DFT results

1. As1 C2 Sb1 Ta4 in P-6m2, #187: r2SCAN atomic volume 15.0 Å^3/atom
2. La-Zn-Al compound LaZnAl in Imm2, #44, -2% biaxial strain in the (001) plane: SevenNet-0 (machine-learned potential) atomic volume 23.3 Å^3/atom
3. Ta3NbCo4Ge4 in P-43m: r2SCAN atomic volume 15.2 Å^3/atom
4. Al1 As1 In1 P1 in R3m, #160, +1% biaxial strain in the (0001) plane: r2SCAN atomic volume 24.6 Å^3/atom
5. indium aluminum phosphide (In3Al2P5) in R3m, #160: PBEsol atomic volume 23.3 Å^3/atom
6. Br1 C3 N1 in P21/m, #11: r2SCAN+D3(BJ) (remark: doubtful: it relaxed to a cell whose proportions differ from the given one's by over 8%) atomic volume 18.6 Å^3/atom
7. Mg5CdPt4Au2 in I4/mmm, at 15 GPa: PBEsol atomic volume 14.7 Å^3/atom
8. Cs2SrPb2Se4 in C2/m: r2SCAN+rVV10 atomic volume 35.8 Å^3/atom
9. Cs3RbN6Br2 in P4: LDA atomic volume 24.2 Å^3/atom
10. W-Cu-Pt-Ni compound WCuPtNi in I-4m2, #119: optB86b-vdW atomic volume 13.3 Å^3/atom
11. calcium tungsten oxide (CaWO4) in P2/c, #13: r2SCAN atomic volume 12.7 Å^3/atom; vs experimental value: CaWO4 (I41/a): volume = 13.04 Å³/atom (298 K, diffraction)
12. beta-BaZrP2O8: PBEsol0 atomic volume 14.8 Å^3/atom
13. scandium bismuth oxide (ScBiO3) in Cc, #9, -1.5% biaxial strain in the (001) plane: PET-OMAD-S (machine-learned potential) atomic volume 13.2 Å^3/atom; vs experimental value: unstrained ScBiO3 (C2): volume = 13.73 Å³/atom (diffraction)
14. cubic AlN in F-43m, #216: LAK atomic volume 10.5 Å^3/atom; vs experimental value: AlN (P63mc): volume = 10.43 Å³/atom (diffraction)
15. Ge3 Si5 Sn2 in R3m, #160: PET-OMat-S (machine-learned potential) atomic volume 24.3 Å^3/atom
16. manganese silicide (Mn3Si) in Fm-3m, #225: HSE06 atomic volume 10.8 Å^3/atom; vs experimental value: volume = 11.67 Å³/atom (diffraction)